First-principles data

formula	space group	system	experiment	functional	remark	result
Li2TiF6	P-31m	-	-	PBEsol	-	shear modulus (Hill average) 39.23 GPa; Young's modulus (Hill average) 97.02 GPa; elastic constant C11 104.0 GPa; elastic constant C12 30.47 GPa; elastic constant C13 39.96 GPa
rhombohedral B4N2PAs	R3m	+1.6% [11-20] uniaxial strain	-	r2SCAN	-	volume 9.3 Å³ per atom
cubic IrMn3	Pm-3m	-	-	LDA	-	net magnetic moment 0.00 μB per atom
tetragonal Cd3MgTe4	I-42m	-	-	PET-MAD-S 1.6 (machine-learned potential)	-	formation energy -0.71 eV per atom
LiSr4B3N6	Im-3m	-	-	HSE06	-	calculated band gap 3.22 eV
tetragonal BeNaAs	P4/nmm	-	-	HSE06	-	calculated smallest direct gap 2.054 eV; hole mass (harmonic mean over directions) 0.295 m_e; shear modulus (Hill average) 33.77 GPa; Young's modulus (Hill average) 82.35 GPa; elastic constant C11 124.9 GPa; elastic constant C12 22.22 GPa
tetragonal SrSiN2	I-42d	-	SrSiN2 (P21/c): optical gap 4.2 eV (roughly, at an unstated temperature)	HSE06	-	calculated band gap 4.65 eV
InGa7Se6S2	P3m1	at 1 GPa	-	r2SCAN+D3(BJ)	without LO-TO splitting	highest zone-center phonon frequency 334 cm⁻¹